DFT results

| Crystal | Symmetry | System | Functional | Remark | Volume per atom [A^3/atom] | expt. |
|---|---|---|---|---|---|---|
| CaYPd4Si2P2 | P4mm | +1% uniaxial strain parallel to [110] | SG4 | - | 16.4 | - |
| LaCsSeTe | R3m | - | GGA-PBEsol | - | 38.2 | - |
| Al3Mo13 | Amm2 | - | MACE-MPA-0 (machine-learned potential) | - | 15.6 | - |
| RuNi5 | Cmmm | - | PET-OMat-S (machine-learned potential) | - | 11.3 | - |
| LuScSi | I4/mmm | - | GGA-PBEsol | - | 21.0 | - |
| Bi3S3Se2 | I4/mmm | - | r2SCAN+D3(BJ) | doubtful: this method may have relaxed the cell to another structure than the given one | 26.0 | - |
| face-centered cubic Rh | - | +1% isotropic strain within the (110) plane | HSE06 | - | 13.7 | unstrained Rh (Fm-3m): volume = 13.75 Å³/atom (diffraction) |
| BaScGeF | P4/nmm | - | GGA-PBEsol | - | 24.5 | - |
| RuCo5Al4 | P4/mmm | under 5 GPa pressure | GGA-PBEsol | - | 11.1 | - |
| I | I4/mmm | - | PBEsol+D3(BJ) | - | 34.3 | I (Cmce): volume = 41.15 Å³/atom (100 K, diffraction) |
| TlPbBr3 | Pm-3m | - | GGA-PBEsol | - | 39.0 | - |
| Cs2MoI3Br3 | P-3m1 | +1% isotropic strain within the (0001) plane | GGA-PBEsol | - | 37.4 | - |